Computed values

PbSi2Ge3 (No. 119), cell parameters taken from SnSi2Ge3 by DFT (PBEsol) => average distance from each atom to its closest neighbor 2.442 Å, average Pb-site bond length (4 nearest neighbors) 2.633 Å
TiSiC2 (No. 156) by DFT (PBEsol) => elastic tensor component C33 361.0 GPa, elastic tensor component C44 45.64 GPa, Hill-averaged Poisson ratio 0.315, polycrystalline longitudinal elastic wave velocity vl 9.130 km/s, polycrystalline transverse sound velocity 4.742 km/s, elastic-constant Debye temperature TD 698.7 K
silver monoxide (No. 88), ε_biax = +3% in the (100) plane by PET-OMAD-S+D3(BJ) (machine-learned potential) => atomic volume 12.9 Å³/atom [lab value: unstrained AgO (I41/a): volume 13.31 Å³/atom (diffraction)]
VWS2Se2, sheet, on the lattice of NbWS2Se2 by DFT (PBEsol) (remark: doubtful) => E_vac − EF 5.81 eV
VRuS4 (P21/c), at 5 GPa by DFT (PBEsol) => net spin moment 0.49 Bohr magnetons per atom
WNbS3Se (No. 156) by GFN1-xTB (tight binding) => bulk modulus B 54 GPa
GeBiSbSe4, sheet by DFT (PBEsol) (remark: doubtful) => E_vac − EF 5.59 eV
GaAlNP (No. 25), ε_biax = +2% in the (001) plane by DFT (PBE) => ΔE vs. the undeformed cell 5.938 meV per atom, mean biaxial stress (tension positive) 3.171 GPa
NaPbI3 (No. 221) by PET-OMAD-S (machine-learned potential) => atomic volume 47.8 Å³/atom
CaCu5-type SrCu5 (P6/mmm), -1% biaxial strain in the (0001) plane by DFT (PBEsol) => theoretical E_gap 0.00 eV
GaAlO3 (No. 161), +3% axial strain along [0001] at fixed cross-section by DFT (PBEsol) => average distance from each atom to its closest neighbor 1.901 Å, shortest Ga–X distance (X in the first shell) 1.930 Å, longest Ga–X distance (X = first-shell neighbor) 2.111 Å
ScInN2 (No. 123), uniaxially strained by +1.5% along [001] by optB88-vdW (remark: doubtful: the gap is so narrow that the bands may be inverted) => average electron effective mass 0.07 m_0